Computed values

AuCuEr2 (Fm-3m) by HSE06 => net magnetization 1.52 μB per atom
La2NdPd4Y (Cm) by LDA+U+SOC => net magnetization 0.39 μB per atom
CoW (Pm-3m), on the lattice of CoFe by PBEsol => net magnetization 0.00 μB per atom
γ′-Co4N, +2% uniaxial strain along [111] by rSCAN => net magnetization 1.35 μB per atom
F2Mn2OSr2Te2 (I4/mmm), on the lattice of Sr2Mn2OSe2F2 by PBEsol => net magnetization 0.00 μB per atom
RbScMnCl6 (P312) by revPBE0 => net magnetization 0.56 μB per atom
Cl6Na2Ru (R-3) by r²SCAN+rVV10 => net magnetization 0.22 μB per atom
Eu4OSb2 (I4/mmm) by WC => net magnetization 4.00 μB per atom
Ir2MnTa (I-4m2) by PBEsol (remark: not the ground state) => net magnetization 0.52 μB per atom
FeOsRhGe (F-43m) by HISS => net magnetization 1.25 μB per atom
RhSbV (F-43m), at 5 GPa by PBEsol => net magnetization 0.33 μB per atom
B2Ru2Tb (I4/mmm), on the lattice of TbFe2B2 by HSE06 => net magnetization 1.42 μB per atom
GaGeMn (P4/nmm) by HSE06 => net magnetization 1.27 μB per atom [measured: net moment = 0.553 μB/atom (at 4.2 K, from the saturation magnetisation)]
Mg2MoO8Sc2W (C2/m), -0.75% uniaxial strain along [010] by vdW-DF2 (remark: not the ground state; doubtful: the run may have ended in a false, metastable or unconverged electronic or spin state) => net magnetization 0.01 μB per atom
L12 AlNi3, +2% uniaxial strain along [001], other dimensions held by vdW-DF2 => net magnetization 0.17 μB per atom [measured: unstrained AlNi3 (L12, Pm-3m): saturation moment per atom = 0.0575 μB]
MnOZr3 (Pm-3m), -2% uniaxial strain along [110] by r²SCAN+rVV10 => net magnetization 0.55 μB per atom
Se2Te2VZr (P2/m) by r²SCAN+rVV10+SOC => net magnetization 0.22 μB per atom
NbCoSi (F-43m), on the lattice of VCoSi by r2SCAN => net magnetization 0.00 μB per atom
BaFeZnF6 (P312) by r2SCAN => net magnetization 0.44 μB per atom
Co4PtSc5 (P4/mmm) by r2SCAN => net magnetization 0.13 μB per atom
KSmSe2 (R-3m), at 1.5 GPa by HSE06 => net magnetization 1.25 μB per atom
AgInMn2Te4 (I-42m), +1.5% biaxial strain in the (001) plane, other dimensions held by DD-RSH-CAM => net magnetization 0.00 μB per atom
Cu3V (Pm-3m) by r²SCAN+rVV10 => net magnetization 0.82 μB per atom
CrNiO3 (R-3) by PBEsol => net magnetization 0.00 μB per atom
GeInMn2 (P4/mmm) by r2SCAN (remark: doubtful: it relaxed to a cell whose proportions differ from the given one's by over 8%) => net magnetization 1.89 μB per atom
AuNiRuV (Pmmm) by LDA => net magnetization 0.04 μB per atom
C2CoN2SSe (Cm) by vdW-DF2 => net magnetization 0.14 μB per atom
F2Fe2OPb2S2 (I4/mmm), at 2 GPa by AM05 => net magnetization 0.85 μB per atom
AlMn2Mo (Fm-3m), -4.5% biaxial strain in the (001) plane by rVV10 => net magnetization 0.25 μB per atom
AuCoNa2O4 (Cm) by HSE12s => net magnetization 0.00 μB per atom
Bi2GdLaY2 (C2/m) by HISS => net magnetization 1.55 μB per atom
CoNSc3 (Pm-3m) by SCAN => net magnetization 0.42 μB per atom